Formula & Space group & System & Method & Remark & Result & expt. \\
\hline
VS & Pnma & -0.5% biaxial strain in the (001) plane & r²SCAN & - & V/N 13.4 A^3/atom & unstrained VS (Pnma): volume 14.11 Å³/atom (diffraction) \\
ZnSiN2 & R3m & - & MS1 & - & effective mass of electrons 0.23 m₀ & - \\
RuPtGa$_2$ & P4/mmm, #123 & - & LDA (VWN) & doubtful & Fermi velocity averaged over the Fermi surface 5.212 10⁵ m/s & - \\
KLi2VSe4 & I-42m & - & r²SCAN & - & theoretical band gap 1.13 eV & - \\